Simulation summary

crystal & symmetry & system & theory & result & experiment \\
\hline
cubic Ag$_{3}$NbSe$_{4}$ & P-43m, cubic & temperature: 900, bands: hse06, carriers: electrons, doping: 19 & phonons at Γ and the response to a field (r²SCAN+rVV10) & static dielectric constant ε$_{s}$ (AMSET input) 5.9; ħω_po 23 meV & - \\
orthorhombic calcium manganate (CaMnO$_{3}$) & Cmcm, orthorhombic & (130)-oriented surface & r²SCAN+U & surface energy per unit area 1.03 J m⁻² & - \\
hexagonal GaAlO$_{3}$ & P6$_{3}$/mmc, hexagonal & temperature: 300, grain: 20, mass of: Al, mass: 69.7 & Boltzmann equation in r²SCAN, with Al's mass set to 69.7 & orientationally averaged lattice thermal conductivity κ$_{lat}$ with boundary scattering in 20 nm grains and the mass of one element changed (r²SCAN-BTE, T = 300 K) 6.25 W/m·K & - \\
tetragonal BaPbTi$_{2}$O$_{6}$ & I4mm, tetragonal & - & r2SCAN meta-GGA & bulk modulus 89 GPa & - \\
filled skutterudite PrRu₄P₁₂ & - & - & r2SCAN meta-GGA & bulk modulus 174 GPa & bulk modulus 207 GPa (give or take 12, at room temperature, by x-ray diffraction under pressure, on a powder) \\
hexagonal NaGa$_{2}$SnP$_{3}$ & P6$_{3}$mc, hexagonal & temperature: 300 & Boltzmann equation in PET-MAD, on a structure that the potential relaxed and DFT didn't & coherence (tunnelling) conductivity normalised to total κ$_{L}$ at 300 K (BTE, MLIP force constants) 1.03 %; relative contribution of four-phonon processes to the scattering of heat-carrying modes at 300 K, from the Boltzmann transport equation with a machine-learned potential 13.1 %; Λ$_{50}$ at 300 K (phonon BTE, MLIP) 34.4 nm; a-axis lattice thermal conductivity at 300 K (BTE, machine-learned potential) 10.07 W/m·K; lattice thermal conductivity along the b axis at 300 K from the Boltzmann transport equation with a machine-learning potential 10.07 W/m·K; lattice thermal conductivity κ$_{L}$ in the c direction at 300 K from the phonon BTE with a machine learning interatomic potential 1.49 W/m·K & - \\
NbS4 & P4/mcc & - & r2SCAN meta-GGA & mass per unit volume 3.89 g/cm^3; energy relative to the most stable decomposition products 117 meV/atom; cohesive energy per atom 4.30 eV per atom; electronic DOS g(E$_{F}$) 0.20 per eV per atom & NbS4 (amorphous): density 3.38 g/cm³ (mechanochemically prepared powder, gas pycnometry) \\
rhombohedral Be$_{10}$O$_{7}$N$_{2}$ & R3m, rhombohedral & temperature: 300, grain: 20 & Boltzmann equation in PBEsol & mean κ$_{L}$ at 300 K (BTE, PBEsol) 107.54 W/m·K; lowest directional κ$_{L}$ at 300 K from the PBEsol phonon Boltzmann transport equation 57.14 W/m·K; PBEsol-BTE phonon thermal conductivity anisotropy factor (maximum/minimum) at T = 300 K 2.32; average fractional linewidth Γ/ω at T = 300 K from the phonon BTE with PBEsol force constants 0.38 %; fraction of lattice thermal conductivity due to wave-like tunneling at 300 K from the Boltzmann transport equation with PBEsol 0.54 %; κ$_{l}$,avg (300 K, grain size 20 nm, BTE/PBEsol) 28.52 W/m·K & - \\
HgAg$_{3}$PO$_{4}$ & #1 & carriers: holes & HSE06 with spin-orbit coupling where it matters, averaged at 300 K, over all directions & average hole effective mass (HSE06) 1.49 mₑ & - \\
orthorhombic Cs$_{4}$NiPdSbP$_{3}$ & Amm2, orthorhombic & - & Slack's formula on r²SCAN's elastic constants & κ$_{L}$ (Slack, 300 K) 0.4 W/m·K & - \\
monoclinic Rb$_{2}$In$_{2}$TeS$_{3}$ & C2/c, monoclinic & - & r²SCAN+rVV10 with the gap of HSE06, with independent particles & imaginary refractive index k of the film at 193 nm 1.43; film refractive index at 193 nm 2.36 & - \\
trigonal Mg$_{6}$Cd$_{2}$SeS$_{7}$ & P3m1, trigonal & (10-10)-oriented surface & r2SCAN meta-GGA & surface energy per unit area 0.55 J m⁻² & - \\